PtNi3Ge4 (No. 65) by PBEsol -> first-shell Pt bond distance (max.) 3.074 Å
B2 AuMg (Pm-3m) by PBE -> density ρ 10.20 g/cc, average nearest-neighbor distance 2.860 Å, unit-cell parameter a 3.303 Å, mean Mg-site bond distance (CN = 8) 2.860 Å; vs observed: a = 3.266 Å (CsCl type (B2))
La3Re2O10 (C2/m), -1.5% biaxial strain in the (001) plane by LAK -> magnetization M 0.07 Bohr magnetons per atom
SnSb7 (R-3) by PET-MAD-S 1.6 (machine-learned potential) -> mean atomic volume 30.3 Å^3/atom
Pd2GeSi (No. 8) by PBEsol (remark: doubtful: it includes the strain energy of another functional's geometry) -> formation enthalpy -0.51 eV/atom
TaP2 (No. 12) by PBE -> calculated band gap 0.00 eV
Ba2HgFeS4 (No. 123) by SevenNet-l3i5 (machine-learned potential) -> bulk modulus B 40 GPa
InAu3Se2 (No. 51) by r2SCAN+D3(BJ) (remark: doubtful: the average over energy may be far from the value at the Fermi level itself, and can even change the other way) -> D(E) averaged from about 0.4 eV below to about 0.4 eV above E_F 0.244 states/eV per atom
Fe3CoPt4Ni4 (No. 25) by PBE -> formation enthalpy -0.15 eV/atom
VC (P-6m2) by r2SCAN -> lowest zone-centre optic mode frequency (negative when imaginary) 468.4 cm^-1
MgMn5O8 (No. 5) by r2SCAN -> maximum atom-resolved spin moment 4.420 μ_B
YAgOS (No. 119), at 6 GPa by PBE (remark: doubtful: the gap is so narrow that the bands may be crossed or inverted) -> calculated band gap 0.07 eV
BaZnOS (Cmcm) by PBE+D3(BJ) -> calculated band gap 2.25 eV; vs observed: band gap = 3.9 eV (powder, diffuse reflectance)
Mo3ReS4Se4 (No. 6), -2.4% biaxial strain in the (001) plane by LDA -> D(E) averaged from about 0.4 eV below to about 0.4 eV above E_F 0.222 states/eV per atom
Sc2CuS3Se (No. 187), -1.5% uniaxial strain along [11-20] by PBE+D3(BJ) -> ⟨ε_⊥⟩ 0.508 %
SiGe (P63mc), -1.5% biaxial strain in the (0001) plane by PBE0 -> calculated band gap 1.61 eV; vs observed: Si0.5Ge0.5 (alloy, amorphous): optical gap = 1.45 eV (film, hydrogenated a-Si,Ge:H, about 50 at.% Ge, glow discharge, Tauc plot)